DFT (PBEsol) predicts that ScNi₃ (Pm3̄m) has a crystallographic density D_x of 7.526 g/cm³, an average nearest-neighbor distance of 2.583 Å, a unit-cell edge length a of 3.654 Å and a ⟨d⟩ from the Ni site to its 12 NNs of 2.583 Å.

r²SCAN+D3(BJ) predicts that Sn₂SSe₃ (P3̄m1) (ordered, space group P3̄m1, 25% unlike pairs) has a crystallographic density D_x of 5.511 g/cm³, an average nearest-neighbor distance of 2.670 Å, a unit-cell edge length a of 3.785 Å and a cell parameter along the c axis of 24.60 Å.

DFT (PBEsol) gives Nb₃Al₃C₅ (P6₃/mmc) a crystallographic density D_x of 5.727 g/cm³, an average nearest-neighbor distance of 2.084 Å, a unit-cell edge length a of 3.246 Å, a cell parameter along the c axis of 26.67 Å and a ⟨d⟩ from the Nb site to its 6 NNs of 2.287 Å.

DFT (PBE) predicts that TiSi₃O₈ (Pmm2) has a crystallographic density D_x of 4.135 g/cm³, an average nearest-neighbor distance of 1.796 Å, a unit-cell edge length a of 6.134 Å, a lattice parameter b of 6.142 Å, a cell parameter along the c axis of 5.545 Å and a ⟨d⟩ from the Ti site to its 6 NNs of 1.924 Å.

r2SCAN meta-GGA predicts that cubic zirconium oxide (Fm3̄m) has a crystallographic density D_x of 6.209 g/cm³, a unit-cell edge length a of 5.089 Å and a ⟨d⟩ from the Zr site to its 8 NNs of 2.204 Å. Experiment gives it a density of 5.89 g/cm³ (cubic, single crystal) and a = 5.143 Å (diffraction).

DFT (PBEsol) gives NbMoN (P3m1) a crystallographic density D_x of 8.791 g/cm³, an average nearest-neighbor distance of 2.110 Å, a unit-cell edge length a of 3.090 Å, a cell parameter along the c axis of 4.634 Å and a ⟨d⟩ from the Nb site to its 3 NNs of 2.138 Å.

PBE+D3(BJ) predicts that AuAlCl₂Br₂ (Cm) has a crystallographic density D_x of 4.849 g/cm³, an average nearest-neighbor distance of 2.361 Å, a unit-cell edge length a of 12.50 Å, a lattice parameter b of 3.626 Å, a cell parameter along the c axis of 7.222 Å and a cell angle beta (conventional cell) of 107.9 °.

DFT (PBE) predicts that manganese monoxide (MnO) (I4̄m2) has a crystallographic density D_x of 4.579 g/cm³, an average nearest-neighbor distance of 2.032 Å, a unit-cell edge length a of 3.403 Å, a cell parameter along the c axis of 4.444 Å and a ⟨d⟩ from the O site to its 4 NNs of 2.032 Å. As measured, MnO (Fm-3m) has a density of 5.37 g/cm³ (296 K).

DFT (PBEsol) predicts that Au2In3Bi (R3m) has a crystallographic density D_x of 10.63 g/cm³, an average nearest-neighbor distance of 2.835 Å, a unit-cell edge length a of 4.675 Å, a cell parameter along the c axis of 23.45 Å and a ⟨d⟩ from the Bi site to its 4 NNs of 2.937 Å.

DFT (PBE) gives Ba₂ZrHfO₆ (P4/mmm) (input space group Pmmm, No. 47) a crystallographic density D_x of 7.082 g/cm³, an average nearest-neighbor distance of 2.278 Å, a unit-cell edge length a of 4.218 Å, a cell parameter along the c axis of 8.439 Å and a d_min(Zr–any atom) of 2.109 Å.

DFT (PBE) predicts that SrMg2Al2 (Cm) has a crystallographic density D_x of 2.430 g/cm³, an average nearest-neighbor distance of 2.893 Å, a unit-cell edge length a of 13.38 Å, a lattice parameter b of 4.352 Å, a cell parameter along the c axis of 10.20 Å and a cell angle beta (conventional cell) of 118.9 °.

r2SCAN meta-GGA predicts that CaO2 (I4/mmm) has a crystallographic density D_x of 3.308 g/cm³, an average nearest-neighbor distance of 1.817 Å, a unit-cell edge length a of 3.282 Å, a cell parameter along the c axis of 6.717 Å and a ⟨d⟩ from the Ca site to its 10 NNs of 2.473 Å. In the lab, it shows a density of 3.23 g/cm³ and a = 3.54, c = 5.91 Å (C11).

r²SCAN+D3(BJ) predicts that In₃SbTe₆ (R3m) has a crystallographic density D_x of 6.477 g/cm³, an average nearest-neighbor distance of 2.950 Å, a unit-cell edge length a of 4.257 Å, a cell parameter along the c axis of 60.37 Å and a ⟨d⟩ from the In site to its 6 NNs of 3.010 Å.

DFT (PBEsol) predicts that HfTi3N4 (Pm-3m) has a crystallographic density D_x of 7.869 g/cm³, an average nearest-neighbor distance of 2.153 Å, a unit-cell edge length a of 4.305 Å and a ⟨d⟩ from the Ti site to its 6 NNs of 2.153 Å.

rev-vdW-DF2 gives ScB₇N₈ (Amm2) a crystallographic density D_x of 2.655 g/cm³, an average nearest-neighbor distance of 1.482 Å, a unit-cell edge length a of 2.578 Å, a lattice parameter b of 12.02 Å, a cell parameter along the c axis of 9.391 Å and a ⟨d⟩ from the Sc site to its 3 NNs of 1.882 Å.

r2SCAN meta-GGA gives Cd₂SSe (Cm) (ordered, space group Cm, 56% unlike pairs) a crystallographic density D_x of 5.137 g/cm³, an average nearest-neighbor distance of 2.575 Å, a unit-cell edge length a of 15.70 Å, a lattice parameter b of 4.255 Å, a cell parameter along the c axis of 10.11 Å and a cell angle beta (conventional cell) of 105.3 °.